## L10 FeNi, +2.25% [100]/[001] shear strain
DFT-LDA results
average DOS within approximately ±0.2 eV of the Fermi level: 0.714 states/eV per atom
average vF: 4.126 10⁵ m/s
spin polarization P close to the Fermi level: -18.85 %
maximum spin magnetic moment on a single atom: 2.409 μB
experiment: unstrained Fe0.5Ni0.5 (alloy, Fm-3m): ordered moment = 2.6 μB (for Fe, neutron diffraction and magnetometry)

## CoNi [Pm-3m, cubic]
WC results
average DOS within approximately ±0.2 eV of the Fermi level: 1.778 states/eV per atom
average vF: 2.233 10⁵ m/s
spin polarization P close to the Fermi level: -79.08 %
maximum spin magnetic moment on a single atom: 1.696 μB
experiment: CoNi (Fm-3m): ordered moment = 1.8 μB (for Co, neutron diffraction)

## Cu4KS3 [P4/mmm, tetragonal], (001)-plane biaxial strain: +2%, cell clamped out of plane
DFT (PBEsol) results
average DOS within approximately ±0.2 eV of the Fermi level: 0.502 states/eV per atom
ΔE vs. the undeformed cell: 4.843 meV per atom
mean in-plane stress σ∥ (positive = tensile): 2.137 GPa

## Hf4Fe3Rh [P4/mmm]
TASK results
average DOS within approximately ±0.2 eV of the Fermi level: 0.632 states/eV per atom
maximum spin magnetic moment on a single atom: 2.228 μB

## HfAg [P4/nmm]
DFT (r2SCAN) results
average DOS within approximately ±0.2 eV of the Fermi level: 0.525 states/eV per atom
average vF: 4.800 10⁵ m/s

## NbPV2 [Cmcm, orthorhombic], (001)-plane biaxial strain: -3%, cell clamped out of plane
optPBE-vdW results
average DOS within approximately ±0.2 eV of the Fermi level: 0.572 states/eV per atom

## L10 iron platinum [P4/mmm, tetragonal], +3% [110]/[001] shear strain
DFT (r2SCAN) results
average DOS within approximately ±0.2 eV of the Fermi level: 0.617 states/eV per atom
average vF: 5.316 10⁵ m/s
spin polarization P close to the Fermi level: -55.00 %
maximum spin magnetic moment on a single atom: 3.243 μB
ΔE vs. the undeformed cell: 3.691 meV per atom
shear stress τ: 2.971 GPa
experiment: FePt (P4/mmm): ordered moment = 2.8 μB (for Fe, by neutron diffraction, on a bulk sample)

## BNi4Si [P4/mmm, tetragonal]
r²SCAN+rVV10 results
average DOS within approximately ±0.2 eV of the Fermi level: 0.288 states/eV per atom

## Al5As2N2Sb [R3m, rhombohedral]
DFT (PBEsol) results
average DOS within approximately ±0.2 eV of the Fermi level: 0.262 states/eV per atom

## Ba2O6RuSr [Fm-3m, cubic]
PBEsol+SOC results
average DOS within approximately ±0.2 eV of the Fermi level: 0.528 states/eV per atom
maximum spin magnetic moment on a single atom: 1.202 μB
largest single-atom μ_orb (magnitude): 0.075 μB

## AlRu9 [P-6m2, hexagonal], biaxially strained by -1.5% in the (11-20) plane
rSCAN results
average DOS within approximately ±0.2 eV of the Fermi level: 0.749 states/eV per atom

## AgAl6CuNi2 [P3m1, trigonal]
DFT (r2SCAN) results
average DOS within approximately ±0.2 eV of the Fermi level: 0.189 states/eV per atom

## PdZnIn4 [P4/mmm]
HSE12 results
average DOS within approximately ±0.2 eV of the Fermi level: 0.272 states/eV per atom

## B2 GaRu, (001)-plane biaxial strain: +1.5%, cell clamped out of plane
DFT (PBEsol) results
average DOS within approximately ±0.2 eV of the Fermi level: 0.910 states/eV per atom
average vF: 4.777 10⁵ m/s
ΔE vs. the undeformed cell: 8.605 meV per atom
mean in-plane stress σ∥ (positive = tensile): 7.022 GPa

## CaFeSc2Se6 [R-3, rhombohedral]
SCAN results
average DOS within approximately ±0.2 eV of the Fermi level: 0.547 states/eV per atom
spin polarization P close to the Fermi level: 37.74 %
maximum spin magnetic moment on a single atom: 3.625 μB

## Mn3Sn [P63/mmc, hexagonal]
HSE12s results
average DOS within approximately ±0.2 eV of the Fermi level: 0.453 states/eV per atom
spin polarization P close to the Fermi level: -48.53 %
maximum spin magnetic moment on a single atom: 3.880 μB
experiment: ordered moment = 3 μB (for Mn, by neutron diffraction)

## AuCe4Pt3 [Pmm2, orthorhombic]
hybrid DFT (HSE06) results
average DOS within approximately ±0.2 eV of the Fermi level: 0.602 states/eV per atom
spin polarization P close to the Fermi level: -2.23 %
maximum spin magnetic moment on a single atom: 0.996 μB

## Mg2OSc6 [Fm-3m, cubic], biaxially strained by -3% in the (110) plane
DFT (PBEsol) results
average DOS within approximately ±0.2 eV of the Fermi level: 1.072 states/eV per atom
ΔE vs. the undeformed cell: 17.93 meV per atom
mean in-plane stress σ∥ (positive = tensile): -4.864 GPa

## NZr6 [P-31m, trigonal], +0.5% uniaxial strain parallel to [11-20]
DFT-LDA results
average DOS within approximately ±0.2 eV of the Fermi level: 0.939 states/eV per atom

## Sc3ZrNi2 [P4/mmm], on the lattice of Sc3ZrPd2
AM05 results
average DOS within approximately ±0.2 eV of the Fermi level: 1.142 states/eV per atom

## Cu2PdY4Zn [R-3m, rhombohedral]
r²SCAN+rVV10 results
average DOS within approximately ±0.2 eV of the Fermi level: 0.548 states/eV per atom

## Co2Hf4NiPt [Pm, monoclinic], at 10 GPa
DFT (r2SCAN) results
average DOS within approximately ±0.2 eV of the Fermi level: 0.635 states/eV per atom

## Ag4AlZn5 [P4/mmm, tetragonal]
hybrid DFT (HSE06) results
remark: doubtful
average DOS within approximately ±0.2 eV of the Fermi level: 0.212 states/eV per atom

## N3Ta2Ti2 [I4/mmm, tetragonal]
DFT (r2SCAN) results
average DOS within approximately ±0.2 eV of the Fermi level: 0.475 states/eV per atom